Computed values

In2SiO5 (No. 2), Pb on the In site (site 4 of 4), site fraction 1/8 by DFT (r2SCAN) -> net spin moment of the cell 0.926 μB, largest spin moment on one atom 0.184 μB
(001) Ni5SnAs2 surface (No. 71), 5.6 Å thick film by DFT (r2SCAN) -> surface energy 1.30 J/m2
W2V2S7Se (No. 1) by HSE06+D3(BJ) -> density of states within about 0.4 eV of the Fermi level 0.104 states/eV per atom, spin polarisation near the Fermi level -44.69 %, largest spin moment on one atom 1.030 μB
(11-20) SnGe4S2Te3 surface (No. 160), 8.1 Å thick film by hybrid DFT (HSE06) -> electron affinity 3.79 eV
Cu4Cd2Si2TeSe7 (No. 8) by DFT (LDA) (remark: doubtful: it includes the strain energy of another functional's geometry) -> energy of formation -0.23 eV/atom
(11-20) Co2NiAl3 surface (No. 156), 8.1 Å thick film by HISS -> net moment 0.61 μB/atom
Ni5GaBi (No. 123), Ge on the Bi site, site fraction 1/4 by DFT-PBEsol -> density of states within about 0.4 eV of the Fermi level 0.777 states/eV per atom
LaBS3 (No. 12), Al on the B site, site fraction 1/8 by DFT (r2SCAN) -> substitution energy -1.48 eV
NiGe (P6/mmm) by DFT (r2SCAN) -> lattice constant a 4.960 Å, lattice constant c 3.915 Å, density 7.842 g/cm³, mean distance to the nearest neighbour 2.435 Å, shortest distance between two atoms 2.425 Å
Hf2TiV2Se10 (No. 164) by DFT (LDA) -> density of states within about 0.4 eV of the Fermi level 0.537 states/eV per atom, spin polarisation near the Fermi level 45.68 %, largest spin moment on one atom 1.200 μB
VCr2AlB4 (No. 47), Mn on the Cr site, site fraction 1/8 by hybrid DFT (HSE06) -> density of states within about 0.4 eV of the Fermi level 0.246 states/eV per atom
CoV (No. 221), Mn on the Co site, site fraction 1/16 by DFT-PBEsol -> substitution energy -0.50 eV
In7Te10 (No. 155), Bi on the In site (site 3 of 3), site fraction 1/14 by PET-OMat-S (machine-learned potential) -> substitution energy 0.74 eV
CrIr3 (P63/mmc) by r²SCAN+rVV10 -> density of states within about 0.4 eV of the Fermi level 0.725 states/eV per atom, spin polarisation near the Fermi level 36.63 %, largest spin moment on one atom 1.978 μB
NbMoCo4 (No. 187), neutral Mo vacancy, 36-atom host supercell by DFT-PBEsol -> density of states within about 0.4 eV of the Fermi level 1.466 states/eV per atom, spin polarisation near the Fermi level -5.55 %, net spin moment of the cell 9.268 μB, largest spin moment on one atom 0.658 μB
NaAu3TiTe4 (No. 215), neutral antisite Na on the Au sublattice, 36 atoms per supercell, pure elements as reference by DFT-PBEsol -> defect formation energy -0.82 eV
hexagonal MgB2, Br on the B site, site fraction 1/48 by DFT (LDA) -> density of states within about 0.4 eV of the Fermi level 0.203 states/eV per atom
GeCu2O4 (No. 70) by revPBE0 -> theoretical widest gap near the Fermi level 4.040 eV, theoretical gap between filled and empty levels 4.040 eV, largest spin moment on one atom 0.768 μB; vs lab value: GeCu2O4 (I41/amd): ordered moment 0.89 μB (for Cu, roughly, at 2 K, by neutron diffraction, on a powder)
Zn3NiO4 (No. 65) by DFT (r2SCAN) (remark: not the ground state) -> net moment 0.25 μB/atom
(11-20) Pb2SnSeTe2 surface (No. 156), 6.7 Å thick film by HISS+SOC (remark: doubtful: it includes the strain energy of another functional's geometry) -> surface energy 0.31 J/m2
AuCu5Sn6 (P-31m), (11-20) surface, 7.2 Å film by hybrid DFT (HSE06) -> work function 4.26 eV
Y3ScAl4O12 (Pm) by hybrid DFT (HSE06) -> volume 9.9 Å³/atom
ZnSnF6 (No. 148) by WC -> volume 13.1 Å³/atom; vs lab value: volume 13.55 Å³/atom (diffraction)
Ta3MoSi2C6 (No. 156) by hybrid DFT (HSE06) -> density of states within about 0.4 eV of the Fermi level 0.304 states/eV per atom
Mg2InGa (No. 123), neutral antisite In on the Mg sublattice, 32 atoms per supercell, pure elements as reference by DFT (LDA) (remark: doubtful: it includes the strain energy of another functional's geometry) -> defect formation energy 0.21 eV
CdSnP2 chalcopyrite, Mg on the Sn site, site fraction 1/8 by DFT (r2SCAN) -> substitution energy 0.78 eV
(100) Ag2GeSSe2 surface (No. 36), 18.2 Å thick film by hybrid DFT (HSE06) -> ionization energy 5.93 eV
AgC4N3 (No. 46), 2D form, 2L by HISS -> theoretical smallest direct gap 5.158 eV, hole mass (harmonic mean over directions) 3.966 m_e
In2Al (C2/c), (001) surface, 8.9 Å film by DFT-PBEsol -> work function 3.97 eV
Ti10B5CSi4 (No. 6) by hybrid DFT (HSE06) (remark: doubtful: it includes the strain energy of another functional's geometry) -> energy of formation -0.61 eV/atom
(100) V3P surface (No. 82), 11.6 Å thick film by hybrid DFT (HSE06) -> work function 3.34 eV
(100) AgCd2GaSe4 surface (No. 121), 9.0 Å thick film by DFT-PBEsol -> theoretical band gap 1.07 eV; vs lab value: bulk AgCd2GaSe4 (phase not stated): band gap 1.7 eV (293 K, approximate value)